Simulation summary

1. antiperovskite Sc3InN: PBEsol unit-cell edge length a 4.420 angstrom, crystallographic density D_x 5.072 g cm⁻³, mean nearest-neighbour (NN) spacing 2.393 angstrom [experiment: a = 4.45 Å (powder)]
2. AlB2-type ScB2 (space group P6/mmm), at 3 GPa: PBEsol unit-cell edge length a 3.112 angstrom, c 3.464 angstrom, crystallographic density D_x 3.805 g cm⁻³, mean nearest-neighbour (NN) spacing 2.030 angstrom, shortest center-to-vertex distance in the B coordination polyhedron 1.797 angstrom, longest center-to-vertex distance in the B coordination polyhedron 1.797 angstrom [experiment: ScB2 (hexagonal, P6/mmm) at ambient pressure: a = 3.146, c = 3.518 Å, density = 3.67 g/cm³]
3. antifluorite K2Se (space group Fm-3m), at 2 GPa: PBEsol unit-cell edge length a 7.370 angstrom, crystallographic density D_x 2.607 g cm⁻³, mean nearest-neighbour (NN) spacing 3.191 angstrom, shortest center-to-vertex distance in the K coordination polyhedron 3.191 angstrom, longest center-to-vertex distance in the K coordination polyhedron 3.191 angstrom, relative change in volume ΔV/V_0 -8.863 % [experiment: K2Se (Fm-3m) at ambient pressure: density = 2.29 g/cm³; K2Se (fluorite, Fm-3m) at ambient pressure: a = 7.68 Å (X-ray diffraction)]
4. indium monotelluride (space group Fm-3m, No. 225): PBEsol unit-cell edge length a 6.157 angstrom, crystallographic density D_x 6.898 g cm⁻³, mean nearest-neighbour (NN) spacing 3.079 angstrom, shortest center-to-vertex distance in the In coordination polyhedron 3.079 angstrom, longest center-to-vertex distance in the In coordination polyhedron 3.079 angstrom [experiment: a = 6.18 Å (cubic rocksalt, 300 K, powder X-ray diffraction); InTe (tetragonal, I4/mcm): density = 6.29 g/cm³]
5. molybdenum vanadium carbide MoVC2 (space group R-3m, No. 166): r²SCAN unit-cell edge length a 3.008 angstrom, c 14.81 angstrom, crystallographic density D_x 7.337 g cm⁻³, mean nearest-neighbour (NN) spacing 2.113 angstrom
6. CuAu-I GaAlAs2, uniaxial [001] strain of -0.8%: PBEsol unit-cell edge length a 4.022 angstrom, c 5.614 angstrom, crystallographic density D_x 4.509 g cm⁻³, mean nearest-neighbour (NN) spacing 2.452 angstrom, shortest center-to-vertex distance in the As coordination polyhedron 2.451 angstrom, longest center-to-vertex distance in the As coordination polyhedron 2.454 angstrom
7. hexagonal lanthanum oxysulfide, under an applied pressure of 8 GPa: PBEsol unit-cell edge length a 3.937 angstrom, c 6.703 angstrom, crystallographic density D_x 6.308 g cm⁻³, mean nearest-neighbour (NN) spacing 2.472 angstrom, shortest center-to-vertex distance in the S coordination polyhedron 2.934 angstrom, longest center-to-vertex distance in the S coordination polyhedron 2.934 angstrom [experiment: La2O2S (P-3m1) at ambient pressure: density = 5.77 g/cm³; La2O2S (hexagonal, P-3m1) at ambient pressure: a = 4.051, c = 6.943 Å]
8. NaN3 (space group R-3m), started as R-3m: r²SCAN unit-cell edge length a 3.587 angstrom, c 15.27 angstrom, crystallographic density D_x 1.903 g cm⁻³, mean nearest-neighbour (NN) spacing 1.505 angstrom, min. NN distance for Na 2.481 angstrom [experiment: a = 3.646, c = 15.214 Å (F5_1, trigonal), density = 1.85 g/cm³ (298 K)]
9. rhombohedral aluminium carbide, -0.8% (0001) biaxial strain: PBEsol unit-cell edge length a 3.312 angstrom, c 25.05 angstrom, crystallographic density D_x 3.014 g cm⁻³, mean nearest-neighbour (NN) spacing 1.960 angstrom, shortest center-to-vertex distance in the Al coordination polyhedron 1.920 angstrom, longest center-to-vertex distance in the Al coordination polyhedron 2.175 angstrom [experiment: unstrained Al4C3 (9R, R-3m): a = 3.33, c = 24.89 Å (X-ray diffraction); unstrained Al4C3 (D71, R-3m): density = 2.95 g/cm³]
10. rock-salt NaCl (space group Fm-3m), at 4 GPa: PBEsol unit-cell edge length a 5.384 angstrom, crystallographic density D_x 2.487 g cm⁻³, mean nearest-neighbour (NN) spacing 2.692 angstrom, shortest center-to-vertex distance in the Cl coordination polyhedron 2.692 angstrom, longest center-to-vertex distance in the Cl coordination polyhedron 2.692 angstrom, relative change in volume ΔV/V_0 -10.85 % [experiment: NaCl (Fm-3m) at ambient pressure: density = 2.164 g/cm³ (from X-ray lattice constant); NaCl (fcc, Fm-3m) at ambient pressure: a = 5.628 Å]
11. Lu (space group P63/mmc), -2% uniaxial strain along [0001]: PBEsol unit-cell edge length a 3.455 angstrom, c 5.241 angstrom, crystallographic density D_x 10.72 g cm⁻³, mean nearest-neighbour (NN) spacing 3.294 angstrom, shortest center-to-vertex distance in the Lu coordination polyhedron 3.294 angstrom, longest center-to-vertex distance in the Lu coordination polyhedron 3.455 angstrom [experiment: unstrained Lu (hcp, P63/mmc): a = 3.516, c = 5.57 Å (293 K), density = 9.84 g/cm³]
12. α-tantalum hemicarbide (space group P-3m1, No. 164): PBEsol unit-cell edge length a 3.095 angstrom, c 4.921 angstrom, crystallographic density D_x 15.21 g cm⁻³, mean nearest-neighbour (NN) spacing 2.178 angstrom, shortest center-to-vertex distance in the Ta coordination polyhedron 2.178 angstrom, longest center-to-vertex distance in the Ta coordination polyhedron 2.178 angstrom [experiment: a = 3.1, c = 4.93 Å (hexagonal), density = 15.1 g/cm³ (298 K)]
13. marcasite-type ruthenium diarsenide (space group Pnnm, No. 58), under an applied pressure of 2 GPa: PBEsol unit-cell edge length a 5.420 angstrom, b-axis lattice constant 6.156 angstrom, c 2.954 angstrom, crystallographic density D_x 8.454 g cm⁻³, mean nearest-neighbour (NN) spacing 2.428 angstrom, shortest center-to-vertex distance in the As coordination polyhedron 2.428 angstrom [experiment: RuAs2 (Pnnm): a = 5.428, b = 6.183, c = 2.969 Å (diffraction, on the paper's own axes); RuAs2 (marcasite, Pnnm) at ambient pressure: density = 8.25 g/cm³ (from X-ray cell)]
14. layered LCO, -1.5% (0001) biaxial strain: PBEsol unit-cell edge length a 2.773 angstrom, c 13.94 angstrom, crystallographic density D_x 5.253 g cm⁻³, mean nearest-neighbour (NN) spacing 1.939 angstrom, shortest center-to-vertex distance in the Co coordination polyhedron 1.897 angstrom, longest center-to-vertex distance in the Co coordination polyhedron 1.897 angstrom [experiment: unstrained LiCoO2 (R-3m): a = 2.818, c = 14.066 Å (diffraction); unstrained LiCoO2 (layered rhombohedral, R-3m): density = 5.05 g/cm³]
15. RbO3Br (space group R3m, No. 160): r²SCAN unit-cell edge length a 6.198 angstrom, c 8.061 angstrom, crystallographic density D_x 3.963 g cm⁻³, mean nearest-neighbour (NN) spacing 1.950 angstrom, shortest center-to-vertex distance in the Rb coordination polyhedron 3.057 angstrom, longest center-to-vertex distance in the Rb coordination polyhedron 3.140 angstrom [experiment: a = 6.218, c = 8.099 Å]
16. palladium (space group Fm-3m, No. 225): PBEsol unit-cell edge length a 3.878 angstrom, crystallographic density D_x 12.12 g cm⁻³, mean nearest-neighbour (NN) spacing 2.742 angstrom, mean separation ⟨d⟩ between palladium and its 12 closest neighbors 2.742 angstrom [experiment: a = 3.88 Å, density = 12 g/cm³ (at STP)]
17. calcite-type ScBO3 (space group R-3c), at 1.5 GPa: PBEsol unit-cell edge length a 4.756 angstrom, c 15.14 angstrom, crystallographic density D_x 3.485 g cm⁻³, mean nearest-neighbour (NN) spacing 1.529 angstrom, shortest center-to-vertex distance in the B coordination polyhedron 1.382 angstrom, longest center-to-vertex distance in the B coordination polyhedron 1.382 angstrom [experiment: ScBO3 (R-3c) at ambient pressure: a = 4.754, c = 15.277 Å (powder, X-ray diffraction at ambient conditions); ScBO3 (calcite type, R-3c) at ambient pressure: density = 3.45 g/cm³]
18. B2 MgAu (space group Pm-3m, No. 221): PBEsol unit-cell edge length a 3.259 angstrom, crystallographic density D_x 10.62 g cm⁻³, mean nearest-neighbour (NN) spacing 2.822 angstrom, shortest center-to-vertex distance in the Mg coordination polyhedron 2.822 angstrom, longest center-to-vertex distance in the Mg coordination polyhedron 2.822 angstrom [experiment: a = 3.266 Å (CsCl type (B2))]
19. potassium lithium selenide KLiSe (space group P4/nmm, No. 129), -0.75% (110) biaxial strain: PBEsol unit-cell edge length a 4.450 angstrom, c 7.133 angstrom, crystallographic density D_x 2.940 g cm⁻³, mean nearest-neighbour (NN) spacing 2.845 angstrom, shortest center-to-vertex distance in the K coordination polyhedron 3.288 angstrom, longest center-to-vertex distance in the K coordination polyhedron 3.328 angstrom [experiment: unstrained KLiSe (P4/nmm): a = 4.517, c = 7.241 Å (Guinier X-ray powder diffraction)]
20. γ-copper iodide: PBEsol unit-cell edge length a 5.943 angstrom, crystallographic density D_x 6.027 g cm⁻³, mean nearest-neighbour (NN) spacing 2.573 angstrom, mean separation ⟨d⟩ between copper and its 4 closest neighbors 2.573 angstrom [experiment: a = 6.04 Å (zincblende (B3), 298 K), density = 5.68 g/cm³ (marshite, γ, sphalerite type)]
21. B2 LuZn (space group Pm-3m): PBEsol unit-cell edge length a 3.434 angstrom, crystallographic density D_x 9.852 g cm⁻³, mean nearest-neighbour (NN) spacing 2.974 angstrom [experiment: a = 3.491 Å (CsCl type, 298 K)]
22. wurtzite zinc(II) oxide: PBEsol unit-cell edge length a 3.231 angstrom, c 5.216 angstrom, crystallographic density D_x 5.731 g cm⁻³, mean nearest-neighbour (NN) spacing 1.970 angstrom, shortest center-to-vertex distance in the Zn coordination polyhedron 1.970 angstrom, longest center-to-vertex distance in the Zn coordination polyhedron 1.977 angstrom [experiment: a = 3.25 Å (wurtzite, bulk), density = 5.61 g/cm³ (zincite)]
23. rock salt magnesium selenide (space group Fm-3m, No. 225): r²SCAN unit-cell edge length a 5.464 angstrom, crystallographic density D_x 4.205 g cm⁻³, mean nearest-neighbour (NN) spacing 2.732 angstrom, mean separation ⟨d⟩ between magnesium and its 6 closest neighbors 2.732 angstrom [experiment: a = 5.452 Å (rock-salt), density = 4.21 g/cm³ (rock salt)]
24. TaMo3 intermetallic (space group P4/mmm, No. 123): PBEsol unit-cell edge length a 3.162 angstrom, c 6.332 angstrom, crystallographic density D_x 12.30 g cm⁻³, mean nearest-neighbour (NN) spacing 2.730 angstrom
25. zinc blende beryllium selenide (space group F-43m, No. 216), under an applied pressure of 10 GPa: PBEsol unit-cell edge length a 4.957 angstrom, crystallographic density D_x 4.798 g cm⁻³, mean nearest-neighbour (NN) spacing 2.146 angstrom, shortest center-to-vertex distance in the Se coordination polyhedron 2.146 angstrom, longest center-to-vertex distance in the Se coordination polyhedron 2.146 angstrom, relative change in volume ΔV/V_0 -9.738 % [experiment: BeSe (sphalerite, F-43m) at ambient pressure: a = 5.139 Å (298 K), density = 4.315 g/cm³]
26. Ge2Si (space group I41/amd, No. 141), +1% (001) biaxial strain: PBEsol unit-cell edge length a 4.002 angstrom, c 16.63 angstrom, crystallographic density D_x 4.324 g cm⁻³, mean nearest-neighbour (NN) spacing 2.420 angstrom, shortest center-to-vertex distance in the Ge coordination polyhedron 2.420 angstrom, longest center-to-vertex distance in the Ge coordination polyhedron 2.461 angstrom
27. calcium copper oxide CaCuO2 (space group P4/mmm, No. 123), under an applied pressure of 10 GPa: PBEsol unit-cell edge length a 3.761 angstrom, c 3.025 angstrom, crystallographic density D_x 5.263 g cm⁻³, mean nearest-neighbour (NN) spacing 2.014 angstrom, shortest center-to-vertex distance in the Ca coordination polyhedron 2.413 angstrom, longest center-to-vertex distance in the Ca coordination polyhedron 2.413 angstrom [experiment: CaCuO2 (tetragonal, P4/mmm) at ambient pressure: a = 3.85, c = 3.16 Å]
28. CdSe (space group Cmc21): PBEsol unit-cell edge length a 4.310 angstrom, b-axis lattice constant 7.459 angstrom, c 7.031 angstrom, crystallographic density D_x 5.624 g cm⁻³, mean nearest-neighbour (NN) spacing 2.636 angstrom, mean separation ⟨d⟩ between cadmium and its 4 closest neighbors 2.638 angstrom [experiment: CdSe (P63mc): density = 5.74 g/cm³ (300 K)]
29. face-centered cubic elemental silver: PBEsol unit-cell edge length a 4.051 angstrom, crystallographic density D_x 10.78 g cm⁻³, mean nearest-neighbour (NN) spacing 2.864 angstrom [experiment: a = 4.086 Å (fcc, 298 K), density = 10.5 g/cm³ (bulk)]
30. NiAs-type SnCu, under an applied pressure of 6 GPa: PBEsol unit-cell edge length a 4.043 angstrom, c 4.884 angstrom, crystallographic density D_x 8.753 g cm⁻³, mean nearest-neighbour (NN) spacing 2.538 angstrom, shortest center-to-vertex distance in the Sn coordination polyhedron 2.635 angstrom, longest center-to-vertex distance in the Sn coordination polyhedron 2.635 angstrom [experiment: SnCu (NiAs type, P63/mmc) at ambient pressure: a = 4.198, c = 5.096 Å (298 K)]
31. D022 tantalum trialuminide (space group I4/mmm, No. 139), -3.6% (110) biaxial strain: PBEsol unit-cell edge length a 3.786 angstrom, c 8.195 angstrom, crystallographic density D_x 7.413 g cm⁻³, mean nearest-neighbour (NN) spacing 2.610 angstrom, shortest center-to-vertex distance in the Ta coordination polyhedron 2.610 angstrom, longest center-to-vertex distance in the Ta coordination polyhedron 2.789 angstrom [experiment: unstrained TaAl3 (D022, I4/mmm): a = 3.839, c = 8.535 Å; unstrained TaAl3 (I4/mmm): density = 6.92 g/cm³ (X-ray density)]
32. zinc silicon nitride (space group R3m, No. 160): PBEsol unit-cell edge length a 3.056 angstrom, c 15.48 angstrom, crystallographic density D_x 4.836 g cm⁻³, mean nearest-neighbour (NN) spacing 1.777 angstrom, shortest center-to-vertex distance in the N coordination polyhedron 1.653 angstrom, longest center-to-vertex distance in the N coordination polyhedron 2.090 angstrom